Simulation summary

compound  symmetry  case  functional  remark  calculated electronic band gap [eV]  expt.
In2GaPAs2  Cm  -  r²SCAN  -  0.3  -
ruthenium palladium silicide RuPdSi  F-43m  -  LDA+SOC  -  0.0  -
Ga2AlP2As  Cm  -  HSE  -  2.2  -
Sr2CaSnTe2Se2  P2/m  -  r²SCAN  -  2.0  -
Cs6OTe2  P-3m1  -  DD-RSH-CAM  -  3.4  -
SiGe9  I-4m2  -  HSE  -  0.9  -
GaAl2BN4  I-42m  -3% biaxial (001) strain at constant perpendicular cell length  HSE  -  4.5  -
brownmillerite Sr2In2O5  -  uniaxial strain ε = +2% along [001]  LMBJ  -  2.9  -
NiC2N2S2  C2/m  -  HSE  -  2.8  band gap 2.5 eV (powder, diffuse reflectance)
AgBr  P42/mnm  -  r²SCAN  -  1.6  AgBr (Fm-3m): band gap 2.5 eV (powder, UV-vis diffuse reflectance)
ScBi3As4O16  P2  -  GW (G0W0@r2SCAN)  -  4.7  -
intermetallic Ti2TaCu3  Pmmm  -  r2SCAN-L  doubtful: it relaxed to a cell whose proportions differ from the given one's by over 8%  0.0  -
SnPtS2Te2  P2/m  uniaxial strain ε = -3.6% along [100]  r2SCAN+rVV10+SOC  -  0.0  -
Ag2ZnSiS2Se2  Fmm2  lattice fixed to that of Ag2CdSiS2Se2  HSE  -  1.4  -
cesium lithium tin sulfide CsLiSnS2  C2/m  -  HSE  -  2.1  -
intermetallic HfPd2Ag  P4/mmm  -  GGA-PBEsol  -  0.0  -